Simulation summary

Crystal & Space group & System & Theory & Result & experiment \\
\hline
Sn3O4 & P2_1/c & (100) in-plane biaxial strain of +3.6%, no out-of-plane cell relaxation & HSE06 hybrid DFT & theoretical direct band gap 3.075 eV & - \\
Cd2HgZnSe3S & Pmm2 & (001) in-plane biaxial strain of +2.4%, no out-of-plane cell relaxation & HSE06 hybrid DFT & theoretical direct band gap 1.059 eV; strain energy 10.46 meV atom⁻¹; mean biaxial stress (tension positive) 2.494 GPa & - \\
InGa3AlSb5 & R3m & - & HISS & theoretical direct band gap 0.702 eV & - \\
ZnHfO3 & R3c & - & HSE06 hybrid DFT & theoretical direct band gap 5.338 eV; m_h* (harmonic average over directions) 2.336 m_e; shear modulus (VRH average) 85.42 GPa; E_Hill 221.3 GPa; single-crystal elastic constant C11 316.8 GPa; single-crystal elastic constant C12 142.7 GPa & - \\
Ruddlesden-Popper Sr2TiO4 & - & - & HISS & theoretical direct band gap 4.441 eV & - \\
HfZrRh2As2 & R3m & - & rMGGAC & theoretical direct band gap 1.582 eV & - \\
HgI & I4/mmm & - & SCAN0 & theoretical direct band gap 3.132 eV & - \\
CsRbPtH2 & R3m & - & WC & theoretical direct band gap 2.646 eV & - \\
SrZrN2 & P4/nmm & - & ωB97X & theoretical direct band gap 7.011 eV & - \\
ScAlPAs & R3m & +1% biaxial strain in the (11-20) plane, other dimensions held & AM05 & theoretical direct band gap 1.464 eV & - \\
Na2LiRhH6 & P-3m1 & +1.6% biaxial strain in the (0001) plane & HSE06 hybrid DFT & theoretical direct band gap 4.313 eV; strain energy 1.084 meV atom⁻¹; mean biaxial stress (tension positive) 0.903 GPa & - \\
theta-Al2O3 & - & -1.5% axial strain in the [010] direction & HSE06 hybrid DFT & theoretical direct band gap 6.982 eV & unstrained Al2O3 (R-3c): band gap 8.8 eV \\
NaIF6 & R-3 & - & r2SCAN+D3(BJ)-ATM & theoretical direct band gap 4.129 eV & - \\
open-framework Si (Si24) & - & +3.38% [010]/[001] shear strain & HSE06 hybrid DFT & theoretical direct band gap 1.091 eV; strain energy 2.966 meV atom⁻¹; tangential stress 1.300 GPa & unstrained Si (Cmcm): smallest direct gap 1.39 eV (powder, optical absorption edge) \\
CsRbCaCl4 & I4mm & -1.2% biaxial strain in the (001) plane & r2SCANh+SOC & theoretical direct band gap 6.474 eV & - \\
h-BN & P63/mmc & +1.2% uniaxial strain along [1-100] & HSE06 hybrid DFT & theoretical direct band gap 5.893 eV & BN (hexagonal (layered), P63/mmc): smallest direct gap 6.42 eV (film, 300 K, photocurrent excitation spectroscopy) \\
ZrPbO4 & I41/a & - & HISS & theoretical direct band gap 3.738 eV & - \\
Sr3Sc4O9 & R-3 & - & EV93 & theoretical direct band gap 4.052 eV & - \\
ZrSn2S5Se & P3m1 & - & HSE06+D3(BJ) & theoretical direct band gap 2.086 eV; m_h* (harmonic average over directions) 0.327 m_e & - \\
Sr2PbS3 & P-3m1 & - & DFT (PBEsol) & theoretical direct band gap 1.934 eV & - \\
LaSCl & Pnma & - & DFT-LDA & theoretical direct band gap 1.682 eV & - \\
HfSiO4 & Pnc2 & lattice fixed to that of SiGeO4 & r2SCAN+D3(BJ)-ATM & theoretical direct band gap 5.751 eV & - \\
LaTaO4 & I4_1/a & at p = 1.5 GPa & r2SCANh+SOC & theoretical direct band gap 6.240 eV & - \\
Tl3In2Cl2Br3 & Cm & (001)-plane biaxial strain: -2.4% & DFT (PBEsol) & theoretical direct band gap 1.322 eV & - \\